Computed values

compound & symmetry & method & V/N [Å³/atom] & lab value \\
\hline
intermetallic BaSn$_{2}$ & No. 194 & TM & 34.7 & BaSn2 (P-3m1): volume = 34.65 Å³/atom (293 K, diffraction) \\
aluminum platinum phosphide AlPt$_{5}$P & No. 123 & hybrid DFT (HSE06) & 14.8 & - \\